First-principles data

DFT-r2SCAN predicts that Ta6V8Ge3C10As3 (space group Pm) (remark: the magnetic order is undecided) has a highest magnetic moment on any atom of 0.33 Bohr magnetons, a saturation magnetic polarisation J_s of 0.03 T, an absolute spin polarisation at the Fermi level of 1 % and a lowest energy among non-FM spin configurations, referenced to FM of 0.0 meV per magnetic atom.
DFT-r2SCAN predicts that Ca2 O8 Ru3 (space group R3m) has a highest magnetic moment on any atom of 1.18 Bohr magnetons, a saturation magnetic polarisation J_s of 0.00 T and a lowest energy among non-FM spin configurations, referenced to FM of -27 meV per magnetic atom.
DFT-r2SCAN predicts that rock-salt chromium monocarbide has a highest magnetic moment on any atom of 1.92 Bohr magnetons, a saturation magnetic polarisation J_s of 1.24 T, an absolute spin polarisation at the Fermi level of 71 % and a lowest energy among non-FM spin configurations, referenced to FM of 42 meV per magnetic atom.
DFT-r2SCAN gives Ba1 Li1 Si2 Th1 Zn1 (space group P3m1) (remark: the magnetic order is undecided) a highest magnetic moment on any atom of 0.08 Bohr magnetons, a saturation magnetic polarisation J_s of 0.05 T and an absolute spin polarisation at the Fermi level of 16 %.
DFT-r2SCAN predicts that Be22 Cu20 Ni4 Pb1 Sn1 (space group P4mm) (remark: the magnetic order is undecided) has a highest magnetic moment on any atom of 0.15 Bohr magnetons, a saturation magnetic polarisation J_s of 0.01 T, an absolute spin polarisation at the Fermi level of 4 % and a lowest energy among non-FM spin configurations, referenced to FM of -1 meV per magnetic atom.
r²SCAN+U gives Cu2 O5 Y2 (space group Pm) a highest magnetic moment on any atom of 0.63 Bohr magnetons, a saturation magnetic polarisation J_s of 0.00 T and a lowest energy among non-FM spin configurations, referenced to FM of -45 meV per magnetic atom.
r²SCAN+rVV10 gives Cs3Pd4Sn2 (space group Fmmm) (remark: the magnetic order is undecided) a highest magnetic moment on any atom of 0.05 Bohr magnetons, a saturation magnetic polarisation J_s of 0.02 T and an absolute spin polarisation at the Fermi level of 13 %.
DFT-r2SCAN predicts that Mn9Pd10Ge8 (space group R3m) has a highest magnetic moment on any atom of 4.04 Bohr magnetons, a saturation magnetic polarisation J_s of 0.99 T, an absolute spin polarisation at the Fermi level of 22 % and a lowest energy among non-FM spin configurations, referenced to FM of 87 meV per magnetic atom.
DFT-r2SCAN predicts that copper metavanadate (space group P-1) has a highest magnetic moment on any atom of 0.67 Bohr magnetons, a saturation magnetic polarisation J_s of 0.00 T and a lowest energy among non-FM spin configurations, referenced to FM of -8 meV per magnetic atom. In experiments on CuV2O6 (triclinic, P-1), the ordered moment is 0.7 μB (for Cu, 0 K, powder neutron diffraction with NMR extrapolation).
DFT-r2SCAN gives Mo6 Np1 S8 (space group R-3) (remark: the magnetic order is undecided) a highest magnetic moment on any atom of 3.64 Bohr magnetons, a saturation magnetic polarisation J_s of 0.00 T, an absolute spin polarisation at the Fermi level of 0.00 % and a lowest energy among non-FM spin configurations, referenced to FM of 0.0 meV per magnetic atom.
DFT-r2SCAN predicts that Sr2CuRuO6 (space group P21/m) has a highest magnetic moment on any atom of 1.33 Bohr magnetons, a saturation magnetic polarisation J_s of 0.00 T and a lowest energy among non-FM spin configurations, referenced to FM of -73 meV per magnetic atom.
DFT-r2SCAN predicts that Al1 Fe1 Ga1 (space group I4mm) has a highest magnetic moment on any atom of 1.36 Bohr magnetons, a saturation magnetic polarisation J_s of 0.00 T, an absolute spin polarisation at the Fermi level of 0.00 % and a lowest energy among non-FM spin configurations, referenced to FM of -140 meV per magnetic atom.
DFT-r2SCAN predicts that Ag6 Ba12 Na1 (space group Im-3) (remark: the magnetic order is undecided) has a highest magnetic moment on any atom of 0.01 Bohr magnetons, a saturation magnetic polarisation J_s of 0.01 T and an absolute spin polarisation at the Fermi level of 1 %.
DFT-r2SCAN predicts that O4 Ti1 V1 (space group C2/m) (remark: the magnetic order is undecided) has a highest magnetic moment on any atom of 0.70 Bohr magnetons, a saturation magnetic polarisation J_s of 0.17 T and a lowest energy among non-FM spin configurations, referenced to FM of 0.0 meV per magnetic atom.
r²SCAN+U gives O5 Ti2 V1 (space group C2/c) a highest magnetic moment on any atom of 2.02 Bohr magnetons, a saturation magnetic polarisation J_s of 0.00 T and a lowest energy among non-FM spin configurations, referenced to FM of -4 meV per magnetic atom.
r²SCAN+U predicts that Mg1 Mn2 O3 (space group P-3m1) has a highest magnetic moment on any atom of 4.24 Bohr magnetons, a saturation magnetic polarisation J_s of 0.00 T and a lowest energy among non-FM spin configurations, referenced to FM of -59 meV per magnetic atom.